WNbMo2 (space group P2/m) / DFT-r2SCAN / isotropic Poisson ratio (VRH) 0.307 / aggregate compressional wave velocity VP 5.853 km s⁻¹ / polycrystalline shear wave velocity 3.087 km s⁻¹ / θD^el 406.0 K
bct tin (space group I4/mmm) / PET-OMat-S (machine-learned potential) / volume per atom 28 Å³/atom; vs measured: volume 29.51 Å³/atom (diffraction)